Calculated properties

Crystal & Space group & Theory & Volume [Å³ per atom] & experimental value \\
\hline
germanium ditelluride & I-42d & r2SCAN meta-GGA & 36.0 & - \\
Ca3IrSi3 & Cmcm & r2SCAN meta-GGA & 20.8 & - \\
Y10Ga3Bi3 & P-62m & r2SCAN meta-GGA & 27.9 & - \\
Dy2Fe5B4 & Fmmm & r2SCAN meta-GGA & 11.8 & - \\
LaNi3Rh2 & Cmmm & r2SCAN meta-GGA & 15.2 & - \\
Na2Zn16Al & R3m & r2SCAN meta-GGA & 15.8 & - \\
KBa3Bi4O12 & Pmm2 & r2SCAN meta-GGA & 16.1 & - \\
CuCrSnS4 & P4122 & r2SCAN meta-GGA & 18.9 & - \\
Li3CaGa2 & C2/m & GGA-PBEsol & 18.9 & - \\
KSbB2O6 & Cc & HSE06 hybrid DFT & 12.5 & volume 12.15 Å³/atom (293 K, diffraction) \\
Sc2In4O9 & P-3c1 & HSE06 hybrid DFT & 12.3 & - \\
Ta2Ni3Ru3 & Pmmm & r2SCAN meta-GGA & 13.3 & - \\
RbMnO2 & P-1 & r2SCAN meta-GGA & 17.1 & - \\
BaRh2Zn3 & Cmcm & r2SCAN meta-GGA & 19.4 & - \\
AgCd2AlTe4 & I-4 & r²SCAN+rVV10 & 32.4 & - \\
Te2O5 & P21 & r²SCAN+rVV10 & 13.8 & volume 13.85 Å³/atom (diffraction) \\